Calculated properties

Crystal	Space group	System	Theory	Remark	Result	experiment
Ga2Al2P3As	P3m1	-	PBEsol	-	mass density 3.593 g/cm^3; mean nearest-neighbor separation 2.375 angstrom; a 3.881 angstrom; cell parameter along the c axis 12.80 angstrom; mean bond length between the Ga site and its 4 nearest neighbours 2.371 angstrom	-
cubic BAs	F-43m, no. 216	-	LDA	-	theoretical minimum direct band gap 3.388 eV	smallest direct gap = 4.12 eV (298 K, ellipsometry)
intermetallic TiNbMo2	P2/m, no. 10	-	PBEsol	-	Poisson's ratio (Voigt–Reuss–Hill average) 0.373; polycrystalline longitudinal sound velocity 5.710 km/s; isotropic aggregate V_S 2.565 km/s; Debye temperature from elastic constants 342.9 K	-
half-Heusler ScAuSn	-	-	r2SCAN	-	theoretical E_g 0.23 eV	-
CsCdH3 (cesium cadmium hydride)	Pm-3m, no. 221	-	PW91	-	V/N 16.1 Å³/atom	-
GeSiC2	R3m, no. 160	-	PBEsol	-	G_VRH 148.4 GPa; aggregate Young's modulus Y (VRH) 350.0 GPa; C11 426.2 GPa; C12 75.62 GPa; C13 42.25 GPa	-
ScGaN2 (scandium gallium nitride)	R-3m, no. 166	-	HSEsol	-	theoretical minimum direct band gap 4.210 eV	-
W	Im-3m, no. 229	-	PW91	-	density of states within about 0.4 eV of the Fermi energy 0.491 states/eV per atom	-
SrGe4	I4/mmm	-	PBEsol	doubtful	density of states within about 0.2 eV of the Fermi energy 0.372 states/eV per atom	-
VSe (vanadium selenide)	P6_3/mmc, no. 194	-	TPSS	not the ground state	magnetic moment 1.06 μB/atom	-
Ti2C (titanium carbide)	R-3m, no. 166	-	LDA (VWN)	-	density of states within about 0.2 eV of the Fermi energy 0.599 states/eV per atom; Fermi velocity averaged over the Fermi surface 2.977 10⁵ m/s	-
MgCaO2 (magnesium calcium oxide)	R-3m, no. 166	-	PBEsol	-	incompressibility 132 GPa	-
hcp Zn	-	-	PBE+D3	-	product of resistivity and electron mean free path along the c direction 7.333 10⁻¹⁶ Ω m²	-
MgZnSe2 (magnesium zinc selenide)	Cm, no. 8	-	PBEsol	-	polycrystalline longitudinal sound velocity 4.371 km/s; isotropic aggregate V_S 2.132 km/s; Debye temperature from elastic constants 246.3 K	-
Mg4Te3Se	Cm, no. 8	-	vdW-DF-C09	-	electron effective mass m* 0.21 m0	-
Cs2PdC2 (cesium palladium carbide)	P-3m1, no. 164	-	PBEsol	-	mass density 4.639 g/cm^3; mean nearest-neighbor separation 2.216 angstrom; a 5.589 angstrom; cell parameter along the c axis 5.243 angstrom; mean bond length between the Cs site and its 12 nearest neighbours 3.631 angstrom	a = 5.624 Å (X-ray powder diffraction)
Zr2P2S	P-3m1, no. 164	-	PET-MAD-S 1.6 (machine-learned potential)	-	formation energy from the elements -1.09 eV/atom	-
hexagonal Li3Sb	P63/mmc	-	PBEsol	-	V/N 19.3 Å³/atom	volume = 19.88 Å³/atom (diffraction)
C	R-3m, no. 166	biaxially strained by -2.4% in the (0001) plane	LDA	-	theoretical E_g 0.00 eV	unstrained C (diamond, Fd-3m): band gap = 5.5 eV (bulk)
defect chalcopyrite CdGa2Te4	-	-	PBE+D4	-	theoretical E_g 1.12 eV	-
Si2P2O	Cmc21	-	PET-MAD-S 1.6 (machine-learned potential)	without LO-TO splitting	top zone-centre optical mode 910 cm⁻¹	-
rock-salt ZrB	Fm-3m, no. 225	-	LDA	-	V/N 14.1 Å³/atom	-
KCuO2 (potassium copper oxide)	C2/m, no. 12	-	GLLB-SC	-	theoretical E_g 1.80 eV	-
LiCu2Ge (lithium copper germanide)	Fm-3m, no. 225	-	LDA	-	V/N 11.9 Å³/atom	volume = 12.78 Å³/atom (diffraction)